EV93 run on Co2Pt3Cu (P4/mmm) finished: magnetic moment = 0.81 μB/atom
LDA run on WRh2Co, (100) film, about 8 Å thick ({0001} on the underlying hexagonal axes) finished: magnetic moment = 0.19 μB/atom
HSE06 run on AlFe2 (101) (I4/mmm), 13.6 Å film finished: magnetic moment = 1.83 μB/atom
HSE06 run on Al7Co2Fe2 (010) (C2/m), 11.1 Å film finished: magnetic moment = 0.63 μB/atom
GGA-PBEsol run on FeInGaSe4 (I-4) finished: magnetic moment = 0.57 μB/atom
HSE06 run on Cu2NiCoMoNb3 (Pmm2) finished: magnetic moment = 0.02 μB/atom
GGA-PBEsol run on CuNiPd (110) (I4mm), 7.5 Å film finished: magnetic moment = 0.28 μB/atom
HSE06 run on RbMgCrF6 (P312), (11-20) surface, 10.5 Å film finished: magnetic moment = 0.33 μB/atom
HISS run on Cr2ReO6 (101) (P42/mnm), 8.0 Å film finished: magnetic moment = 0.78 μB/atom
r²SCAN run on Co2Ni (I41/amd) finished: magnetic moment = 1.46 μB/atom
PBEsol+U run on DyOCl (P4/nmm) finished: magnetic moment = 1.67 μB/atom [measured: saturation moment per atom 3.067 μB (tetragonal PbFCl-type, single crystal, in a saturating field, along a, 2 K, magnetometry)]
r²SCAN+rVV10 run on ZnIrMnTi (110) (F-43m), 8.5 Å film (remark: doubtful) finished: magnetic moment = 0.75 μB/atom
TPSS run on Cr5MgTe8 (F-43m) finished: magnetic moment = 1.14 μB/atom
LDA run on Fe12Ga2SiGe (I4/mmm) finished: magnetic moment = 1.36 μB/atom
PBEsol+SOC run on Cu2USr2S5 (C2/m) finished: magnetic moment = 0.17 μB/atom
LDA run on Rb4IrO4 (C2/m), (010) surface, 9.7 Å film finished: magnetic moment = 0.31 μB/atom
GGA-PBEsol run on AgNi2Co3 (P-6m2) finished: magnetic moment = 1.05 μB/atom
rMS-RPBEl run on OsO2Cl2 (I4/mmm), 2D form, 2 layers (remark: doubtful) finished: magnetic moment = 0.00 μB/atom
LDA run on NiCo4Fe5 (P4/m) finished: magnetic moment = 2.06 μB/atom [measured: NiCo4Fe5 (alloy, Im-3m): saturation moment per atom 2.126 μB (300 K, VSM saturation at room temperature)]
LDA run on BiRhBaO6 (11-20) (P312), 10.8 Å film finished: magnetic moment = 0.11 μB/atom
HLE16 run on Fe2P2O7 (iron(II) pyrophosphate) (C2/m), (010) face, 4.0 Å film finished: magnetic moment = 0.73 μB/atom
HSE06 run on TaCo4Al3 (I4/mmm), (100) surface, 4.1 Å film finished: magnetic moment = 0.66 μB/atom
r²SCAN run on CrNa3O4 (100) (I-42m), 12.5 Å film finished: magnetic moment = 0.12 μB/atom
r²SCAN run on PtCo2Mo, (100)-oriented slab, about 7 Å thick, with Rh for the outermost Co finished: magnetic moment = 0.37 μB/atom
r²SCAN+D3(BJ) run on VTe2 (R3m) finished: magnetic moment = 0.34 μB/atom
PBEsol+U+SOC run on GdPdSb, (10-10) film, about 8 Å thick, with Pt for the outermost Pd finished: magnetic moment = 2.41 μB/atom
r²SCAN run on AlCo2Ti (100) (Imm2), 6.2 Å film finished: magnetic moment = 0.39 μB/atom
GGA-PBEsol run on CoRh2, (0001)-oriented slab, about 13 Å thick ({111} on the underlying cubic axes) finished: magnetic moment = 0.59 μB/atom
GGA-PBEsol run on CuCo3Pt2Ti2 (Pm) finished: magnetic moment = 0.26 μB/atom
r²SCAN+rVV10 run on MnCuSrTe3 (P21/m) finished: magnetic moment = 0.69 μB/atom
LDA (VWN) run on MnS2 (P-3m1), sheet, 1 layer finished: magnetic moment = 0.96 μB/atom
r²SCAN run on Ti2CrTe4, (110)-oriented slab, about 7 Å thick (on the ordered crystal's own axes) finished: magnetic moment = 0.86 μB/atom